Calculations on La2O2Te [I4/mmm] (+4.5% (001) biaxial strain, out-of-plane dimension fixed) with HSE06@PBE yield a theoretical smallest direct gap of 3.237 eV.
Calculations on rock-salt SrS with GW (G₀W₀@PBEsol) yield a theoretical smallest direct gap of 4.466 eV. Experiment gives it a smallest direct gap of 4.83 eV (NaCl type, single crystal, 2 K, direct gap at X point).
With HSE06, we obtain for In2ScN3 [P-3m1] a theoretical smallest direct gap of 2.348 eV.
Calculations on β-cristobalite SiO2 [I-42d] with PBE0@PBE yield a theoretical smallest direct gap of 8.396 eV. In the lab, SiO2 (P42/mnm) shows an optical gap of 8.75 eV (single crystal, 290 K, optical absorption threshold).
Calculations on β-SiC (uniaxial strain ∥ [001]: -3%, transverse dimensions constant) with GW (G₀W₀@LDA) yield a theoretical smallest direct gap of 5.694 eV. In the lab, unstrained SiC (3C, F-43m) shows a smallest direct gap of 6.0 eV (298 K).
With HSE03, we obtain for Al2AsSb [P-4m2] (+1% biaxial strain in the (001) plane) a theoretical smallest direct gap of 1.222 eV.
With PBEsol, we obtain for SrGaGeH [P3m1] a theoretical smallest direct gap of 0.415 eV.
Calculations on cubic ZnTe (uniaxial strain ∥ [111]: +3%, transverse dimensions constant) with vdW-DF-C09 yield a theoretical smallest direct gap of 0.991 eV. As measured, unstrained ZnTe (F-43m) has a band gap of 2.26 eV.
Calculations on SrHgO2 [R-3m] with r²SCANh yield a theoretical smallest direct gap of 4.013 eV.
Calculations on sphalerite ZnSe (+2.4% (001) biaxial strain, out-of-plane dimension fixed) with HSE06@PBE yield a theoretical smallest direct gap of 2.082 eV. When unstrained ZnSe (zincblende, F-43m) is measured, the band gap is 2.82 eV (0 K).
With PBE, we obtain for InAlO3 [R3m] (-1.2% biaxial strain in the (0001) plane) a theoretical smallest direct gap of 2.411 eV.
With PW91, we obtain for ZnGa2O4 [Fd-3m] (at the lattice parameters of ZnAl2O4) a theoretical smallest direct gap of 3.459 eV.
Calculations on zinc-blende InP (under uniaxial strain of +2.4% in the [110] direction) with HSE06@PBE yield a theoretical smallest direct gap of 1.192 eV. Experiment gives unstrained InP (zincblende, F-43m) a band gap of 1.34 eV (300 K, direct).
Calculations on ScPdSb [F-43m] (at the lattice parameters of ScNiSb) with HSE06 yield a theoretical smallest direct gap of 1.866 eV.
Calculations on CdS [P6_3/mmc] with r²SCAN yield a theoretical smallest direct gap of 1.156 eV. As measured, CdS (greenockite, P63mc) has a band gap of 2.4 eV.
Calculations on B1 SrO ((111) biaxial strain, ε = -0.5%) with GW (G₀W₀@PBE) yield a theoretical smallest direct gap of 4.997 eV. Measurements on SrO (Fm-3m) find a smallest direct gap of 5.79 eV (at X, at an unstated temperature, by optical measurements, on a single crystal).
Calculations on zinc-blende CdTe [F-43m] (at 4 GPa) with HSE06 yield a theoretical smallest direct gap of 1.847 eV. As measured, CdTe (F-43m) at ambient pressure has a band gap of 1.45 eV (bulk).
Calculations on wurtzite ZnO [P63mc] (-0.8% biaxial strain in the (0001) plane) with HSE06@PBE yield a theoretical smallest direct gap of 2.576 eV. In the lab, unstrained ZnO (P63mc) shows a band gap of 3.2 eV (300 K).
Calculations on chalcopyrite-type LiPN2 (under uniaxial strain of +1% in the [100] direction) with HSE06@PBE yield a theoretical smallest direct gap of 5.989 eV.
Calculations on CdMg2N2 [P-3m1] with revPBE+SOC yield a theoretical smallest direct gap of 0.873 eV.
With SCAN, we obtain for rock-salt NaCl (at 8 GPa) a theoretical smallest direct gap of 6.973 eV. Experiment gives NaCl (Fm-3m) at ambient pressure a band gap of 8.8 eV (single crystal, approximate, from Wannier-Mott exciton series limit).
With LDA, we obtain for HInO2 [Pmn2_1] a theoretical smallest direct gap of 2.176 eV. Experiment gives it an optical gap of 3.7 eV (at an unstated temperature, by diffuse reflectance, on a powder).
Calculations on zinc-blende ZnS [F-43m] with PBEsol yield a theoretical smallest direct gap of 2.095 eV. When it is measured, the band gap is 3.68 eV (zincblende, 300 K).
Calculations on wurtzite BeTe [P6_3mc] with HSE06@PBE yield a theoretical smallest direct gap of 3.568 eV. In experiments on BeTe (F-43m), the smallest direct gap is 4.1 eV (298 K).
Calculations on RbN3 [R-3m] with rVV10 yield a theoretical smallest direct gap of 3.889 eV.
Calculations on AlBAs2 [P-4m2] (under uniaxial strain of +1% in the [100] direction) with PW91 yield a theoretical smallest direct gap of 0.597 eV.
With SCAN, we obtain for vacancy-ordered double perovskite Cs2TeI6 ((001) biaxial strain, ε = +0.8%) a theoretical smallest direct gap of 1.754 eV.
Calculations on hexagonal LiO [P6_3/mmc] ((11-20) biaxial strain, ε = +1.5%) with HSE06@PBE yield a theoretical smallest direct gap of 4.332 eV. Measurements on unstrained LiO (P63/mmc) find an optical gap of 3.0 eV (powder, 295 K, UV/Vis diffuse reflectance).
Calculations on GaBAs2 [R3m] with AM05 yield a theoretical smallest direct gap of 0.380 eV.
Calculations on ordered AlP0.5Sb0.5 [P-4m2] (under uniaxial strain of +1.2% in the [110] direction) with PBE0 yield a theoretical smallest direct gap of 1.860 eV.
With HSE06+D3(BJ), we obtain for ordered Ga0.25Al0.75As [P-43m] a theoretical smallest direct gap of 2.099 eV. In experiments on Ga0.25Al0.75As (alloy, F-43m), the smallest direct gap is 2.42 eV (300 K, Schottky barrier photoresponse).
Calculations on ordered Sc0.5In0.5N [R3m] (at 5 GPa) with vdW-DF-cx yield a theoretical smallest direct gap of 1.505 eV.